Computed values

When Cs2KNaOI2 [Immm] (under biaxial strain of +2.4% in the (001) plane, other dimensions fixed) is calculated with DFT (PBEsol), the ΔE vs. the undeformed cell is 5.264 meV per atom and the mean in-plane normal stress in the tension-positive convention is 0.894 GPa. As measured, NbO (Pm-3m) has a volume of 12.44 Å³/atom (diffraction). When NbO [Pm-3m] is calculated with DFT (PBEsol), the atomic volume is 12.3 Å3/atom. Measurements on unstrained TeO2 (paratellurite, P41212) find a static permittivity of 23.44 (single crystal, 300 K). We ran r2SCAN meta-GGA on alpha-TeO2 ((110)-plane biaxial strain: -2%) and found that its static dielectric constant is 22.6. When ZnIn4N4S [R3m] is calculated with DFT (PBEsol), the calculated band-gap energy is 0.00 eV.